Simulation summary

RbRhS2 in R-3m; DFT-r2SCAN; E_form: -0.91 eV atom⁻¹
VAu₃ in Pm3̄m, no. 221, using the VPt₃ cell parameters; r2SCAN+SOC; magnetic moment: 0.89 μ_B/atom
Ga₅Al₃TeSe₇ in P3m1, no. 156; DFT (LDA); harmonic mean of the directional hole effective masses: 0.257 m_e
KCrF₆ in R3̄, no. 148, spiral order, spins rotating in 120° steps; HISS; magnetic moment: 0.00 μ_B/atom
AuNi₂Sn₂ in Pmma, no. 51; PET-OMat-S (machine-learned potential); E_form: -0.21 eV atom⁻¹
Sc₃Ir₂Hg₃ in P6̄2m, no. 189, using the Sc₃Ir₂Ag₃ cell parameters; DFT-r2SCAN; average nearest-neighbor distance: 2.772 angstrom; mean distance between the mercury site and the 12 closest atoms: 3.031 angstrom
In₂B₂PAs₃ in Cm, no. 8, (010) plane strained biaxially by -1.5%; DFT-HSE06; calculated band gap E_g: 0.44 eV
Lu₂ScCuO₆ in P1̄, no. 2; DFT-r2SCAN; calculated band gap E_g: 0.81 eV
Ca₂As₂O₇ in P1̄, no. 2; MACE-MPA-0 (machine-learned potential); E_form: -2.23 eV atom⁻¹
CoGa2SSe3 in P1; LDA+U (remark: not the ground state); magnetic moment: 0.43 μ_B/atom
TiMo₂S₈ in P3̄m1, no. 164, using the ZrMo₂S₈ cell parameters; r2SCAN+D3(BJ); average nearest-neighbor distance: 2.202 angstrom; mean distance between the titanium site and the 6 closest atoms: 2.435 angstrom
Ta₃Co₇FeAl in P3m1, no. 156; SevenNet-0 (machine-learned potential); G_H: 36.97 GPa; VRH-averaged elastic modulus E: 104.7 GPa; C11: 284.1 GPa; C12: 178.0 GPa; C13: 166.6 GPa; C33: 269.6 GPa
Cr5Ru3 in Cmmm; PBEsol+DMFT; max. long-lived d moment (PM state): 0.359 μB; max. d-shell μ_inst: 2.070 μB; quasiparticle mass renormalization: 1.316
YNi₂B₂ in Fddd, no. 70, +2% uniaxial strain parallel to [001]; DFT-PBEsol; average volume per atom: 12.1 A^3/atom
CuPt-ordered GaP₀.₅As₀.₅, 1.5 GPa; DFT-PBEsol (remark: without LO-TO splitting); highest optical phonon frequency at Γ: 359 cm^-1
AuIn₂ in Fm3̄m, no. 225, shear strain of +1.8% between the [001] and [110] directions; DFT-HSE06 (remark: doubtful: the k-mesh, or the interpolation on it, may be too coarse); density of electronic states g(E) within roughly 0.2 eV on either side of the Fermi level: 0.305 states/eV per atom; mean magnitude of the group velocity on the Fermi surface: 13.67 10⁵ m/s
Ti₂Cu₃ in P4/nmm, no. 129; EAM (force field) (remark: doubtful: it relaxed to a cell whose proportions differ from the given one's by over 8%); average volume per atom: 14.3 A^3/atom [experiment: volume = 13.67 Å³/atom (diffraction)]
H₆InGaN₂F₆ in Cm, no. 8, (001) plane strained biaxially by -2%; DFT-r2SCAN; average volume per atom: 9.6 A^3/atom
L12 Fe₃Ga, +1% uniaxial strain parallel to [110]; SCAN; density of electronic states g(E) within roughly 0.2 eV on either side of the Fermi level: 0.420 states/eV per atom; mean magnitude of the group velocity on the Fermi surface: 3.511 10⁵ m/s; DOS spin polarization near E_F: -49.83 %; maximum site-projected spin moment: 2.531 μB [experiment: unstrained Fe3Ga (Fm-3m): ordered moment = 1.7 μB (for Fe)]
Hf₁₀In₆N in P3̄1m, no. 162; PET-OMat-S (machine-learned potential); lowest zone-center optical phonon frequency (negative if imaginary): 25.80 cm^-1
Ba₂Mo₂NO₅ in P4/mmm, no. 123; DFT-HSE06; E_form: -2.13 eV atom⁻¹
Mn₂O₃ in R3̄, no. 148, (0001) plane strained biaxially by -1%; DFT-r2SCAN; cell parameter a: 10.26 angstrom; c-axis lattice parameter: 25.73 angstrom; density: 5.363 g/cc; average nearest-neighbor distance: 1.945 angstrom; minimum distance from Mn to its nearest neighbors: 1.898 angstrom; longest center-to-vertex distance in the Mn coordination polyhedron: 2.669 angstrom [experiment: unstrained Mn2O3 (R-3): a = 10.304, c = 25.769 Å (diffraction); unstrained Mn2O3 (phase not stated): density = 4.9 g/cm³]
ZrGeO₄ in I4₁/amd, no. 141; DFT-r2SCAN; C33: 440.9 GPa; C44: 91.64 GPa; polycrystalline Poisson's ratio ν (Hill average): 0.314; isotropic aggregate V_P: 7.895 km s⁻¹; speed of sound (shear waves, polycrystal): 4.115 km s⁻¹; Debye temperature from elastic constants: 602.0 K
Cs₂KMoF₆ in Fm3̄m, no. 225; DFT-HSE06; bulk elastic modulus: 34 GPa